| Formula | Space group | System | Method | Remark | Result | expt. |
|---|---|---|---|---|---|---|
| Al3GaB2As6 | Cm, No. 8 | - | GGA-PBE | - | min. Al–1NN distance 2.413 Å; largest Al–ligand distance in the first coordination shell 2.541 Å | - |
| Cu3Ba2ScO7 | Pmmm, No. 47 | - | SevenNet-0 (machine-learned potential) | - | lowest optical phonon frequency at Γ (imaginary shown as negative) 49.55 1/cm | - |
| PtTe2 | - | 2D sheet | GGA-PBE | - | electron affinity 4.0 eV | - |
| Ga4FeTm | Cmcm, No. 63 | - | GGA-PBE | - | unit-cell parameter a 4.073 Å; b-axis lattice constant 15.46 Å; unit cell dimension c 6.520 Å | - |
| PbHgLi2 | P63/mmc, No. 194 | - | r2SCAN meta-GGA | - | cell volume per atom 23 A^3/atom | - |
| Zn5SSe3Te | Imm2 | +1.6% biaxial strain in the (001) plane | HSEsol | - | calculated minimum direct energy gap 1.866 eV | - |
| SnBaCl4 | R-3m, No. 166 | - | rev-vdW-DF2 | - | E_form -2.0 eV atom⁻¹ | - |
| anatase-type SnO2 | I41/amd, No. 141 | - | GGA-PBE | - | cell volume per atom 15 A^3/atom | SnO2 (P42/mnm): volume 11.92 Å³/atom (diffraction) |
| As2O2BrI | P4mm, No. 99 | - | PBE+D3 | doubtful | directional harmonic mean hole mass ⟨1/m_h*⟩⁻¹ 0.443 m_e | - |
| Ga5P3As2 | I-4m2 | - | LAK | - | cell volume per atom 22 A^3/atom | - |
| In4ZnMgO8 | F-43m, No. 216 | at 6 GPa | GGA-PBE | - | cell volume per atom 13 A^3/atom | - |
| FeMnLa2Si2 | P-4m2, No. 115 | - | SevenNet-l3i5 (machine-learned potential) | - | elastic modulus C44 17.90 GPa | - |
| rock-salt VC | Fm-3m | - | DFT-LDA | - | cell volume per atom 9 A^3/atom | volume 9.14 Å³/atom (diffraction) |
| Y5Fe5In | Cmcm | - | GGA-PBE | - | max. atomic spin moment m_s 1.500 μ_B | - |
| In3Sb | Fm-3m, No. 225 | - | GGA-PBEsol | - | DOS within ~0.2 eV of E_F 0.490 states/eV per atom; average Fermi velocity 10.62 10⁵ m/s | - |
| Chevrel-phase LiMo6Se8 | R-3 | - | vdW-DF-cx | - | cell volume per atom 20 A^3/atom | - |
| KGaF4 | I4/mcm | - | SevenNet-0 (machine-learned potential) | - | E_form -2.6 eV atom⁻¹ | - |
| ZnCdMgO3 | P3m1, No. 156 | +1% biaxial strain in the (0001) plane | r2SCAN meta-GGA | - | calculated band-gap energy 0.5 eV | - |
| BiAg2PO6 | R3, No. 146 | - | PBE+D3 | doubtful: the average over energy may be far from the value at the Fermi level itself, and can even change the other way | DOS within ~0.2 eV of E_F 0.158 states/eV per atom | - |
| RbNaCuBr4 | I-4m2 | - | PET-OMat-S (machine-learned potential) | - | elastic modulus C44 3.60 GPa; ν (Hill average) 0.299; polycrystalline longitudinal sound velocity 2.414 km/s; polycrystalline transverse sound velocity 1.293 km/s; Debye temperature from elastic wave velocities 127.7 K | - |
| tolbachite (CuCl2) | - | - | vdW-DF2 | - | max. atomic spin moment m_s 0.000 μ_B | ordered moment 0.5 μB (monoclinic layered, for Cu, 2 K, neutron powder diffraction) |
| VTi2HfO8 | P-4m2, No. 115 | - | optB88-vdW | doubtful: it includes the strain energy of another functional's geometry | E_form -3.4 eV atom⁻¹ | - |
| CrMoS4 | P-6m2, No. 187 | -1.2% biaxial strain in the (0001) plane | DFT-LDA | - | calculated band-gap energy 0.3 eV | - |
| Li2SbNbO6 | R3 | - | GGA-PBE | - | E_form -2.1 eV atom⁻¹ | - |